Computed values

Calculations on MnCo2Ge [Fm-3m] (-1% biaxial strain in the (111) plane) with rVV10 yield a magnetization M of 1.25 μB/atom. When unstrained MnCo2Ge (L21 Heusler, Fm-3m) is measured, the saturation moment per atom is 1.246 μB (5 K, SQUID magnetometry).

With PBEsol+SOC, we obtain for ReCo2Ge [Fm-3m] a magnetization M of 0.76 μB/atom.

Calculations on FeS6F2 [P-1] (AFM, alternating (001) planes) with MS0 yield a magnetization M of 0.00 μB/atom.

With OFR2, we obtain for Cu2VSeO3 [Cm] a magnetization M of 0.14 μB/atom.

Calculations on inverse Heusler Fe2CoSi with vdW-DF2 yield a magnetization M of 1.24 μB/atom. Experimentally, it has a saturation moment per atom of 1.22 μB (polycrystal, 5 K, SQUID magnetometry at 5 T).

Calculations on Co3Ge [Cmcm] (spins ferromagnetic) with SOGGA11 yield a magnetization M of 0.76 μB/atom.

With DFT (PBEsol), we obtain for LaMnIn5 [P4/mmm] (-0.5% biaxial strain parallel to (100)) a magnetization M of 0.38 μB/atom.

With r2SCAN meta-GGA, we obtain for Ti6Fe2Co3Ir [I4mm] (-3% biaxial strain in the (110) plane) a magnetization M of 0.30 μB/atom.

With MGGAC, we obtain for MgV2O4 [Fd-3m] (using the MgCo2O4 cell parameters) a magnetization M of 0.57 μB/atom.

With r2SCAN meta-GGA, we obtain for Fe3B [Pnma] (+2% biaxial strain parallel to (010)) a magnetization M of 1.83 μB/atom.

Calculations on NpCl3 [P63/m] with HISS yield a magnetization M of 1.00 μB/atom.

Calculations on Y2CoWO6 [R-3] with vdW-DF-cx yield a magnetization M of 0.19 μB/atom.